Calculated properties

| Crystal | Space group | System | Method | Computed smallest direct gap [eV] | lab value |
|---|---|---|---|---|---|
| hexagonal diamond Si(0001) surface | P6₃/mmc | 12.6 Å film with H-terminated surfaces | PBEsol | 1.249 | bulk Si (phase not stated): smallest direct gap = 3.4 eV (4.2 K, at Γ point) |
| Ag₂GeS₃(100) surface | Cmc2₁ | slab thickness = 17.5 Å | LAK | 1.534 | bulk Ag2GeS3 (Cmc21): smallest direct gap = 2.13 eV (powder, UV-vis diffuse reflectance) |
| Al2AsSb | P3m1 | (11-20) surface, 6.3 Å film | PBE0@PBE | 2.139 | - |
| low cristobalite (SiO₂) | - | (100) surface plane, slab thickness = 7.5 Å | HSE06 | 7.580 | bulk SiO2 (P42/mnm): optical gap = 8.75 eV (single crystal, 290 K, optical absorption threshold) |
| ordered AlP₀.₅As₀.₅ | R3m | - | HSEsol | 2.855 | - |
| W₂SSe₂Te | Cm | sheet, 1 monolayer | HSE06@PBE | 1.920 | - |
| In₂Ga₃PAs₄(112̄0) surface | R3m | slab thickness = 4.1 Å | HSE06+D3(BJ) | 2.524 | - |
| InSe | R3m | sheet, 2L | HSE06@PBE | 1.741 | bulk InSe (rhombohedral, R3m): smallest direct gap = 1.35 eV |